First-principles data

Experimentally, PtSi (phase not stated) has a band gap of 0 eV (metallic, no gap). HSE06 gives platinum monosilicide (PtSi) (space group #129) a calculated band gap of 0.00 eV.
r²SCAN predicts that Sc2BiSbO8 (space group Immm) has a calculated band gap of 1.11 eV.
r²SCAN predicts that LaSiSn<sub>2</sub>Zn (space group #107) has a calculated band gap of 0.00 eV.
GAM gives BaZn2AlSn (space group Fmm2) a calculated band gap of 0.00 eV.
HISS+SOC predicts that HgRu<sub>2</sub>V (space group #225) (under 10 GPa) has a calculated band gap of 0.00 eV.
HSE06 gives Ta3W5 (space group I-4m2) a calculated band gap of 0.00 eV.
PBE0 gives Cs2Pd2PtSe4 (space group Fmmm) (+1.5% biaxial strain in the (010) plane) a calculated band gap of 2.52 eV.
HISS gives SrCaMgAsP (space group Cmc21) a calculated band gap of 1.97 eV.
rSCAN predicts that MgSbSr (space group #139) (under 8 GPa) has a calculated band gap of 0.00 eV.
rVV10 predicts that β-titanium(III) bromide has a calculated band gap of 0.00 eV.
HSE06 predicts that half-Heusler GeHfPt (space group #216) (+3.6% [001] uniaxial strain) has a calculated band gap of 1.36 eV.
HSE06+D3 predicts that Br<sub>6</sub>PdSe<sub>2</sub> (space group #2) has a calculated band gap of 2.44 eV.
HSE06 gives ordered Cd<sub>0.75</sub>Hg<sub>0.25</sub>Se (space group #160) a calculated band gap of 0.87 eV.
r2SCAN+rVV10 predicts that Ag<sub>2</sub>PbS<sub>4</sub>Zn (space group #82) (biaxially strained by -1.5% in the (001) plane, cell otherwise fixed) (remark: doubtful: the gap is so narrow that the bands may be crossed or inverted) has a calculated band gap of 0.04 eV.
PBEsol+DMFT gives CoMoN<sub>2</sub> (space group #194) a calculated band gap of 1.03 eV.
M06-SX predicts that Mg6InAl (space group P4/mmm) has a calculated band gap of 0.00 eV.
BEEF-vdW predicts that BaIn<sub>2</sub>Te<sub>4</sub> (space group #97) has a calculated band gap of 0.88 eV.
mBEEF gives AgBa<sub>2</sub>Br<sub>6</sub>K (space group #146) a calculated band gap of 4.00 eV.
Measurements on CaTaNO2 (orthorhombic perovskite, Pnma) find a band gap of 2.47 eV (powder, UV-vis diffuse reflectance). DSH gives tetragonal CaTaNO2 (space group #140) a calculated band gap of 2.82 eV.
SCAN predicts that Ag2HgCl2Br2 (space group C2) (+3.38% shear strain between [001] and [010]) has a calculated band gap of 1.48 eV.
Experimentally, NaScTe2 (R-3m) has a band gap of 1.2 eV (powder, optical absorption). GW (G0W0@r2SCAN) gives NaScTe<sub>2</sub> (space group #160) a calculated band gap of 2.16 eV.
DD-PBE0 gives AcAg<sub>2</sub>BS<sub>3</sub>Se (space group #1) a calculated band gap of 1.35 eV.
HISS gives Ca<sub>2</sub>ClN<sub>2</sub> (space group #15) (remark: doubtful: a missing or small moment may come from starting with too little spin, or none) a calculated band gap of 0.00 eV.
vdW-DF2 predicts that Al<sub>3</sub>Ba<sub>4</sub>Ga<sub>4</sub>Si (space group #121) has a calculated band gap of 0.00 eV.